compound; space group; case; functional; remark; max. atomic spin moment ms [Bohr magnetons]; lab value
CdFe2Sb2P6O24; R-3; -; LDA; -; 4.165; -
Cr3AlO4Cl4; -; nanosheet; LDA; -; 2.791; -
MgFeClI2Br; -; nanosheet; PBEsol; -; 3.393; -
GeBi2Sb2Te7; P3m1; neutral Bi vacancy (site 1 of 2), 48-atom cell; r2SCAN+rVV10; -; 0.120; -
SrNiO2; Cmcm; (001) surface, 7.4 Å film; r2SCAN+rVV10; -; 1.452; -
CaFCl; P4/nmm, No. 129; neutral missing chlorine atom (VCl), 24-atom simulation cell, +0.75% equibiaxial strain parallel to (001); PBEsol+D3; -; 0.156; -
YCo2Au2As2; Pm, No. 6; -; r²SCAN; doubtful; 1.435; -
In4Ga19GeAs24; P3m1, No. 156; -; PBE+D3(BJ); doubtful; 0.000; -
Rb2Al2As2O7; Imm2, No. 44; substitutional nitrogen impurity at the oxygen site (NO) (3-fold site), N doping level: 14.3%; HSE06@PBE; doubtful: differences from other cells or methods may come from unequal k-meshes, smearings or other settings; 0.279; -
lacunar spinel Mo4GaS8; F-43m, No. 216; (001) surface, 4.8 Å thick film; r2SCAN+D3(BJ)-ATM; -; 0.171; -
TaTiNb2O8; Pmmm; -; HSE06; -; 0.527; -
spinel CdCr2S4; Fd-3m, No. 227; -; AM05; -; 3.083; ordered moment 3 μB (normal cubic spinel, single crystal, for Cr, 2 K, SQUID magnetometry)
GeCrTe3; R-3; -; HSE06; -; 3.359; ordered moment 3 μB (layered van der Waals crystal, ferromagnetic, single crystal, for Cr, 10 K, magnetization)
CuCrOS; Pm, No. 6; -; LDA; -; 2.608; -
α-TiCl3; R-3, No. 148; -; r²SCAN; -; 0.866; -
Hf2TiVO8; Pm; -; PBE; -; 0.945; -
Li2FeCl4; Cmmm, No. 65; -; HSEsol; -; 3.581; -
ilmenite NiTiO3; -; (0001) surface, 18.1 Å thick film; LDA; -; 1.422; -
NbN; -; thin film exposing the (10-10) face, ca. 8 Å thick, outermost niobium exchanged for molybdenum; PBE; doubtful; 0.833; -
MnS; R-3m, No. 166; -; PBEsol; -; 4.043; MnS (α, Fm-3m): ordered moment 5 μB (for Mn, 4.2 K)
CrBr3; R-3, No. 148; nanosheet, 2 ML; r²SCAN; -; 3.045; -
CrMnAs2; Pmc21; (010) surface, 12.2 Å film; PBEsol; doubtful; 2.547; -
NiFeSb; R3m, No. 160; -; r2SCAN+rVV10; -; 3.297; -
Sn4Ge3Si5; Cm, No. 8; neutral missing germanium atom (VGe) (next to 3 Si and 1 Sn), 36-atom host supercell; PBE0; -; 0.002; -